First-principles data

[PBE+D3] chalcopyrite AgFeSe2: formation energy per atom = -0.15 eV/atom
[LAK] wolframite InTaO4 in P2/c, #13: a = 4.872 Å, unit cell dimension b = 5.845 Å, c-axis length = 5.206 Å, ∠(a, c) = 91.33 ° [experimental value: a = 4.829, b = 5.779, c = 5.159 Å (powder XRD, on the paper's own axes)]
[PBE0] monoclinic KEuPSe4 in P21/m, #11: calculated bandgap energy = 2.58 eV [experimental value: optical gap = 1.88 eV (at an unstated temperature)]
[HSEsol] monoclinic Pb3Bi(PO4)3 in Cc, #9: a = 10.359 Å, unit cell dimension b = 14.623 Å, c-axis length = 8.960 Å, ∠(a, c) = 125.25 °
[MS2] A15 V3Ir: formation energy per atom = -0.54 eV/atom
[HSE06+D3] Ni3TeO6 in R3 (remark: D3 may have made this false; in its own antiferromagnetic order): net magnetization = 0.00 μB per atom
[BLYP] orthorhombic Ag2WO4 in Pnn2, #34: formation energy per atom = -1.40 eV/atom [experimental value: Ag2WO4 (phase not stated): formation enthalpy = -965.71 kJ/mol]
[r2SCAN-L] cubic Laves phase NbCr2: spin moment per Nb atom = 0.00 μ_B, spin moment per Cr atom = 0.00 μ_B
[r2SCAN+D4] WAl4 in Cm: formation energy per atom = -0.15 eV/atom
[SCAN] CsErZnTe3 in Cmcm: atomic volume = 35.9 Å3/atom [experimental value: volume = 35.01 Å³/atom (153 K, diffraction)]
[vdW-DF3-opt2] hexagonal VB2: modulus of elasticity in shear (isotropic) = 246 GPa, Young's modulus of a randomly oriented polycrystal = 576 GPa, orientation-averaged Poisson's ratio = 0.170, elastic modulus C11 = 692 GPa, elastic modulus C12 = 123 GPa, elastic modulus C13 = 131 GPa [experimental value: Young's modulus = 510 GPa]
[GGA-PBE] trigonal Pd2In3 in P-3m1, #164: a = 4.621 Å, c-axis length = 5.591 Å [experimental value: a = 4.537, c = 5.508 Å]